[vdW-DF3-opt1] LaInH6 (R-3m): average volume per atom = 10.5 Å^3/atom
[hybrid DFT (HSE06)] Lu2TaNbN4O2 (Pm): average volume per atom = 12.7 Å^3/atom
[DFT (r2SCAN)] FeTl12 (Im-3): average volume per atom = 28.6 Å^3/atom
[DFT-PBEsol] Fe14MnCo (I4/mmm): average volume per atom = 10.9 Å^3/atom
[DFT (r2SCAN)] USb2 (P4/nmm) (remark: not the ground state): average volume per atom = 27.9 Å^3/atom; vs lab value: volume 26.59 Å³/atom (diffraction)
[PET-OMat-S (machine-learned potential)] Ag7Al2 (P-3m1): average volume per atom = 17.2 Å^3/atom
[HSE06+D3(BJ)] C6H9N3S2 (P2_1): average volume per atom = 11.7 Å^3/atom
[mBEEF] WRh7 (Fm-3m): average volume per atom = 13.7 Å^3/atom
[hybrid DFT (HSE06)] InGaP2 (P3m1), +1.5% biaxial strain in the (0001) plane: average volume per atom = 23.4 Å^3/atom
[hybrid DFT (HSE06)] corundum-type Mg4Ta2O9 (P-3c1), -0.75% biaxial strain in the (0001) plane: average volume per atom = 10.6 Å^3/atom; vs lab value: unstrained Mg4Ta2O9 (P-3c1): volume 10.82 Å³/atom (diffraction)
[DFT-PBEsol] MgCuSTe (P4/mmm), at 4.5 GPa: average volume per atom = 18.3 Å^3/atom
[HISS] AuAlSnSe4 (I-4): average volume per atom = 26.6 Å^3/atom